Calculated properties

compound	space group	functional	remark	longitudinal speed of sound in a polycrystal [km/s]	transverse speed of sound in a polycrystal [km/s]	elastic Debye temperature [K]	experimental value
Li3PSe2S2	Fmm2	DFT (LDA)	-	4.152	1.953	242.0	-
diamond cubic Si	#227	DFT-r2SCAN	-	9.025	5.444	658.4	longitudinal speed of sound 9.1 km/s, transverse speed of sound 5420 m/s (average value), Debye temperature 649 K (0 K, from elastic constants)
Zr4O4TeS3	R3	DFT-PBE	-	5.737	2.894	379.0	-
Sn3GeSi8	#5	PET-OMAD-S (machine-learned potential)	-	5.503	3.039	352.3	-
In3Al3P3Sb2As	#25	DFT-r2SCAN	-	4.966	2.788	311.5	-
In5GaSbAs5	Cm	SevenNet-l3i5+D3(BJ) (machine-learned potential)	-	3.767	1.895	207.0	-
half-Heusler ScAuSn	-	PET-OMat-S (machine-learned potential)	-	4.011	2.139	250.1	-
In2Ga2AlSbAs4	#8	MACE-MPA-0 (machine-learned potential)	-	4.205	2.251	249.4	-
Ta	#229	PET-MAD-S 1.6 (machine-learned potential)	-	3.331	1.469	187.9	longitudinal speed of sound 4240 m/s (293 K), transverse speed of sound 2.03 km/s, Debye temperature 240 K (compiled low-temperature limit)
InGaAl4As6	#21	PET-OMat-S (machine-learned potential)	-	5.136	2.942	335.1	-
Al2InGaAs2Sb2	Pmm2	PET-MAD-S 1.6 (machine-learned potential)	-	4.441	2.481	273.1	-
ordered AlAs0.75P0.25	#215	PBE+D3(BJ)	-	6.226	3.514	414.7	-
Pd	#225	SevenNet-0 (machine-learned potential)	-	4.423	1.974	266.1	longitudinal speed of sound 4540 m/s (fcc, 293 K), transverse speed of sound 1900 m/s (fcc), Debye temperature 275 K (fcc, calorimetric, approximate)
Al3InP2AsSb	#25	PET-OMat-S (machine-learned potential)	-	5.356	3.012	341.2	-
zincblende AlAs	-	DFT (LDA)	-	5.862	3.311	387.6	longitudinal speed of sound 5.7 km/s (approximate, derived from GaAs/AlAs superlattice line frequencies with elastic model, along growth axis, Raman folded acoustic phonons), Debye temperature 417 K (sphalerite)
Li3PSe3S	#8	DFT (LDA)	-	3.812	1.768	216.4	-
AlGa5P2As4	P1	GFN1-xTB (tight binding)	-	4.671	2.604	303.1	-
Li4Zn4Sb3P	P-43m	DFT-PBEsol	-	4.423	2.614	320.9	-
zincblende InN	-	DFT-PBE	doubtful	5.277	2.695	355.8	InN (wurtzite, P63mc): Debye temperature 660 K (calorimetric, calorimetry)
zincblende GaSb	#216	PET-MAD-S 1.6 (machine-learned potential)	-	3.976	2.286	246.3	longitudinal speed of sound 4.26 km/s (298 K), transverse speed of sound 2.52 km/s, Debye temperature 265 K
ordered In0.25Ga0.75S	#6	DFT-PBEsol	-	3.806	2.337	279.5	-
In4Al3GaSb8	#119	PET-MAD-S 1.6+D3(BJ) (machine-learned potential)	-	3.862	2.091	219.8	-
Mg2SiGeO6	#8	DFT-PBEsol	-	7.687	4.407	666.0	-
Zr2O2TeS	#4	DFT-r2SCAN	-	5.524	2.766	357.9	-